Ga7P4Sb3 (Cm), +0.75% biaxial strain in the (001) plane
functional: GGA-PBE
elastic strain energy: 0.895 meV per atom
⟨σ_∥⟩ (tension positive): 0.864 GPa

ordered Sn₀.₅Ge₀.₅O (P4/nmm), (001) plane strained biaxially by +1.6%
functional: rev-vdW-DF2
elastic strain energy: 4.337 meV per atom
⟨σ_∥⟩ (tension positive): 2.852 GPa

NaLaZr2O6 (Fm-3m)
functional: GW (G0W0 from PBE)
remark: doubtful: the step to a band edge, which was taken from another method's bands, may not hold here
calculated E_g (direct): 3.974 eV

InTe (C2/m)
functional: HSE06@PBE
remark: doubtful: the step to a band edge, which was taken from another method's bands, may not hold here
calculated band gap: 0.46 eV
experimental value: InTe (I4/mcm): band gap 0.22 eV (polycrystal, optical absorption)

ordered CoGe₀.₆₂₅Si₀.₃₇₅ (R3), at 9 GPa
functional: revPBE
DOS near E_F (about ±0.4 eV): 0.412 states/eV per atom

Cs₂AgSbI₆ (P4/mmm), under uniaxial strain of -1.5% in the [110] direction
functional: GGA-PBE
strain averaged over the two transverse directions: 0.567 %

CaSrSn₂O₆ (P4/mmm)
functional: GGA-PBE
formation energy from the elements: -2.10 eV/atom

Au₂GaAlO₄ (P3̄m1)
functional: GGA-PBE
calculated band gap: 0.15 eV

MnFeP₂ (Pmn2₁)
functional: GGA-PBEsol
formation energy from the elements: -0.75 eV/atom

MoNbS₄ (P6̄m2)
functional: PBE+D3(BJ)
ρ: 4.897 g/cm^3
average nearest-neighbour interatomic distance: 2.432 angstrom
lattice parameter a: 3.224 angstrom
c lattice constant: 11.95 angstrom
average distance from the Nb site to its 6 nearest neighbors: 2.448 angstrom

Ga₅AlAs₆ (P3m1)
functional: LDA
formation energy from the elements: -0.36 eV/atom

SrPbRu₂O₆ (Pmn2₁)
functional: SevenNet-l3i5 (machine-learned potential)
average volume per atom: 12.7 Å³/atom

ordered In₀.₂₅Ga₀.₇₅N (P3m1)
functional: r²SCAN
formation energy from the elements: -0.45 eV/atom

In₂ScAlO₆ (P4/mmm)
functional: MACE-MPA-0 (machine-learned potential)
formation energy from the elements: -2.01 eV/atom

ZrTaSi2 (Pmmm), at 8 GPa
functional: GGA-PBE
longest center-to-vertex distance in the Ta coordination polyhedron: 2.639 angstrom
relative volume change: -5.079 %

ordered In₀.₅Ga₀.₅Sb (Cm), P1 site ordering
functional: MACE-MPA-0 (machine-learned potential)
average volume per atom: 32.8 Å³/atom

ReMoS₂Se₂ (P3m1)
functional: PBE+D3(BJ)
ρ: 7.717 g/cm^3
average nearest-neighbour interatomic distance: 2.450 angstrom
lattice parameter a: 3.177 angstrom
c lattice constant: 24.82 angstrom
average distance from the Re site to its 6 nearest neighbors: 2.499 angstrom

Sc₂AgSn (F4̄3m)
functional: r²SCAN
remark: doubtful: it includes the strain energy of another functional's geometry
formation energy from the elements: -0.05 eV/atom

LaB₆ (Pm3̄m)
functional: r²SCAN
DOS near E_F (about ±0.2 eV): 0.123 states/eV per atom

HfZr2TiO8 (Cmmm), -3% biaxial strain in the (001) plane
functional: HSE06
calculated band gap: 4.24 eV

Ta3B2Si (P-3m1), +2.4% uniaxial strain along [0001]
functional: LDA
DOS near E_F (about ±0.2 eV): 0.415 states/eV per atom
elastic strain energy: 4.021 meV per atom
tension-positive uniaxial stress: 3.997 GPa

PdHg₂Zn (Pmm2), (001) plane strained biaxially by -1.5%
functional: GGA-PBE
calculated band gap: 0.00 eV

α-Hf, +2% uniaxial deformation along [112̄0], cell otherwise fixed
functional: r²SCAN
average nearest-neighbour interatomic distance: 3.128 angstrom
shortest Hf–neighbor distance in the first coordination shell: 3.128 angstrom
longest center-to-vertex distance in the Hf coordination polyhedron: 3.257 angstrom

hexagonal ZnS, (101̄0) plane strained biaxially by +2%
functional: revPBE+D3
average volume per atom: 20.1 Å³/atom
experimental value: unstrained ZnS (P63mc): volume 19.81 Å³/atom (diffraction)

zincblende GaN (F4̄3m), at 10 GPa
functional: GFN1-xTB (tight binding)
average volume per atom: 11.9 Å³/atom
experimental value: GaN (P63mc) at ambient pressure: volume 11.52 Å³/atom (diffraction)

NiWO4 (P2/c), -1.2% uniaxial strain along [001]
functional: HSE06
calculated band gap: 3.40 eV
experimental value: unstrained NiWO4 (wolframite, P2/c): band gap 2.97 eV

HfSi₂O₆ (C222), shear strain of +1.2% between the [100] and [001] directions
functional: LDA
calculated band gap: 4.76 eV

Ta₂NbCo₉ (P3̄m1)
functional: r²SCAN
calculated band gap: 0.00 eV

Sr2IrO4 (I4/mmm), at 3 GPa
functional: PET-MAD-S 1.6 (machine-learned potential)
average volume per atom: 13.5 Å³/atom
experimental value: Sr2IrO4 (I41/acd) at ambient pressure: volume 13.89 Å³/atom (diffraction)

orthorhombic perovskite MgGeO₃, (001) plane strained biaxially by +1%
functional: HSE06@PBE
calculated band gap: 4.52 eV
experimental value: unstrained MgGeO3 (Pbca): optical gap 5.68 eV (polycrystal, 295 K, diffuse reflectance)

Ba₂OsGaO₆ (Fm3̄m)
functional: LAK
remark: not the ground state; doubtful: a missing or small moment may come from starting with too little spin, or none
formation energy from the elements: -2.22 eV/atom

Zn2PBr (P3m1)
functional: LAK
remark: doubtful: it includes the strain energy of another functional's geometry
formation energy from the elements: -0.63 eV/atom